DFT results

Formula & Space group & System & Theory & Remark & Result & measured \\
\hline
PbRh$_{2}$Sn$_{3}$ & #42 & at 3 GPa & PBEsol & - & calculated band gap 0.0 eV & - \\
BaCaSr$_{2}$Te$_{4}$ & #10 & +0.5% biaxial strain in the (100) plane & HISS & - & calculated lowest direct bandgap 2.647 eV & - \\
HfPt2S4Se2 & P-3m1 & - & rev-vdW-DF2 & - & cell volume per atom 21 Å³ per atom & - \\
W2PtPd3 & Pmm2 & - & PET-OMAD-S (machine-learned potential) & - & lowest q = 0 optical phonon frequency ν$_{opt}$ (minus sign if imaginary) 75.38 cm^-1 & - \\
beryllium oxide & #87 & +3% biaxial strain in the (001) plane & Tersoff (force field) & - & elastic strain energy 17.66 meV atom⁻¹; mean in-plane stress σ$_{∥}$ (positive = tensile) 9.503 GPa & - \\
3R-silver indium oxide & - & -1% uniaxial strain along [11-20] & rSCAN & - & elastic strain energy 0.765 meV atom⁻¹; stress along the uniaxial loading direction (positive for tension) -1.435 GPa & - \\
CaO$_{6}$Sc$_{2}$Zr & #148 & - & MACE-MPA-0 (machine-learned potential) & without LO-TO splitting & ω$_{max}$(Γ) 668 cm^-1 & - \\
BaCa$_{2}$Zn$_{2}$ & #65 & - & PBEsol & - & bulk elastic modulus 23 GPa & - \\
orthorhombic barium titanate & - & +3% shear strain between [010] and [001] & LDA+U & - & mean high-frequency relative permittivity 5.498; direction-averaged n(0) 2.345 & unstrained BaTiO3 (P4mm): electronic permittivity 5.76 (square of refractive index); unstrained BaTiO3 (orthorhombic, Amm2): refractive index 2.395 (at 589 nm, least principal value) \\
Hf2TiSnC4 & P3m1 & - & AM05 & - & calculated band gap 0.9 eV & - \\
indium phosphide & #87 & at 1 GPa & SOGGA & - & average DOS within approximately ±0.2 eV of the Fermi level 0.376 states/eV per atom & - \\
Ag2SeS & Cm & - & PET-OMat-S (machine-learned potential) & - & cell volume per atom 21 Å³ per atom & - \\
IrRh & #164 & - & PBEsol+DMFT & - & maximum long-time d-shell magnetic moment in the paramagnetic phase 0.152 Bohr magnetons; highest instantaneous on-site magnetic moment of the d electrons 1.312 Bohr magnetons; QP mass enhancement 1.136 & - \\
PtZnAg2 & P-6m2 & on the lattice of PtAuAg2 & r2SCAN & - & e-ph resistivity at room temperature (I ∥ ab) 5.987 μΩ·cm; c-axis ρ$_{e}$-ph at room temperature 11.52 μΩ·cm; electron-phonon mass enhancement parameter λ 0.322; mean free path l$_{e}$ of conduction electrons at room temperature 14.75 nm & - \\
FeNiAl2 & P4/mmm & - & PBEsol & - & enthalpy of formation -0.5 eV atom⁻¹ & AlFe0.5Ni0.5 (alloy, Pm-3m): formation enthalpy -89 kJ/mol (high-temperature direct synthesis calorimetry) \\
AlAu$_{6}$Mo & #123 & - & LDA & not the ground state & average DOS within approximately ±0.2 eV of the Fermi level 0.886 states/eV per atom; spin polarisation of the electronic states near the Fermi level 1.50 %; maximum site-projected spin moment 0.584 Bohr magnetons & - \\